DFT results

Calculations on SrNiC2O6 (R-3m) with PBE+U yield an a of 4.979 Å and a cell parameter along the c axis of 16.54 Å.

Calculations on Mg2STe (P4/mmm) (at 8 GPa) with DFT-PBE (remark: doubtful) yield a directional harmonic mean hole mass ⟨1/m_h*⟩⁻¹ of 0.361 m_e.

With PET-OMat-S (machine-learned potential), we obtain for Ba2NbTiO6 (P4/mmm) (+2.25% shear strain between [100] and [001]) a strain energy E_s of 2.028 meV/atom and a shear component of the stress tensor of 2.100 GPa.

Calculations on MgZn2O3 (Imm2) with DFT-PBE (remark: without LO-TO splitting) yield a top zone-centre optical mode of 520 1/cm.

With DFT-PBE, we obtain for Cs2PdCl4 (P4/mmm) (remark: without LO-TO splitting) a top zone-centre optical mode of 304 1/cm.

Calculations on MgMnAs2 (R3m) with DFT-PBE yield a total magnetic moment per atom of 0.75 μ_B/atom.

Calculations on AlBNAs (P-6m2) with hybrid DFT (HSE06) yield a calculated bandgap energy of 1.00 eV.

With DFT-PBE, we obtain for Ga2AlP2As (P3m1) a bulk modulus of 72 GPa.

Calculations on SnPbO2 (Cmc21) with MS2 (remark: doubtful) yield an electron effective mass of 0.26 m_e.

Calculations on chromium tetraboride (CrB4) (Immm) with DFT-PBEsol yield a V/N of 7.3 Å³/atom. Experiment gives it a volume of 7.48 Å³/atom (293 K, diffraction).

With PET-MAD-S 1.6+D3(BJ) (machine-learned potential), we obtain for cadmium sulphide (CdS) (P63mc) (+0.5% equibiaxial strain in (10-10)) a V/N of 25.1 Å³/atom. In experiments on unstrained CdS (F-43m), the volume is 24.81 Å³/atom (diffraction).

With DFT (r2SCAN), we obtain for MoTiS4 (Cmmm) (on the lattice of MoZrS4) a density of states N(E) averaged over approximately E_F ± 0.2 eV of 0.814 states/eV per atom.

Calculations on TiSiC2 (P3m1) (uniaxially strained by +1% along [0001]) with hybrid DFT (HSE06) yield a calculated minimum direct band gap of 1.668 eV.

With DFT (r2SCAN), we obtain for Ga2AlAs2Sb (Imm2) a V/N of 24.8 Å³/atom.

With DFT (r2SCAN), we obtain for lanthanum zirconate pyrochlore (uniaxially strained by +3% along [001]) a ρ of 5.938 g/cc, a mean nearest-neighbour distance of 2.176 Å, a distance from oxygen to the closest atom in its first coordination shell of 2.101 Å, a first-shell O bond distance (max.) of 2.352 Å and an average lateral strain of -0.826 %. In the lab, unstrained La2Zr2O7 (Fd-3m) shows a density of 5940 kg/m³.

With PBE+U, we obtain for RbSn3VO9 (P-6c2) a largest on-site spin moment of 0.000 μB.